Calculated properties

| Crystal | Symmetry | experiment | Functional | Calculated band gap Eg [eV] |
|---|---|---|---|---|
| CsKTe3 (cesium potassium telluride) | Cmc2_1 | - | HSE | 0.94 |
| LiAlS2 | I-42d | - | DD-r²SCANH | 5.53 |
| sodium orthostannate (Na4SnO4) | P-1 | - | GGA-PBE | 2.12 |
| thallous nitrate (TlNO3) | P3_1 | - | HSE | 4.53 |
| CsTlAg2Se2 (cesium thallium silver selenide) | P2_1/m | - | r²SCAN+rVV10 | 1.30 |
| Ba2VO4 | I4/mmm | - | HSE | 2.70 |
| cubic CABB | - | band gap 2.12 eV (cubic double perovskite, single crystal, 300 K, UV-visible absorption) | G0W0 with spin-orbit coupling | 2.34 |
| Mg2Co3Ni intermetallic | Cmcm | - | r²SCAN | 0.00 |
| As4CsFO6 | C2/m | - | HSE | 4.43 |
| calcium tungsten oxide (CaWO4) | I4_1/amd | - | HSE | 6.12 |
| CdCl2-type CdBr2 | R-3m | optical gap 4.96 eV (lowest exciton absorption band) | HSE | 3.94 |
| Mg2IrH7 (magnesium iridium hydride) | Fm-3m | - | HSE | 2.99 |
| AgYS2 | Fd-3m | - | HSE | 2.83 |
| Al2F2O8Si3 | Cm | - | r²SCAN | 6.61 |
| AcOI | P4/nmm | - | G0W0 with spin-orbit coupling | 5.37 |
| CaCuIn2 intermetallic | Cmcm | - | r²SCAN | 0.00 |
| Li2PbGeS4 | I-42m | band gap 2.41 eV | DD-RSH-CAM with spin-orbit coupling | 2.50 |
| KCuMnS2 (potassium copper manganese sulfide) | Cccm | - | HSE | 2.94 |
| CaMg2Bi2 intermetallic | P-3m1 | - | HSE | 1.12 |
| Ra2HfO4 | I4/mmm | - | HSE | 4.78 |
| CrMoO6Sb2 | R3 | - | HSE | 1.94 |
| ScGe | Cmcm | - | r²SCAN | 0.00 |
| Ba5Nb4S15 | P63/mmc | - | HSEsol | 0.51 |
| magnesium indium selenide (MgIn2Se4) | I-4 | - | an optimally tuned hybrid with spin-orbit coupling | 2.68 |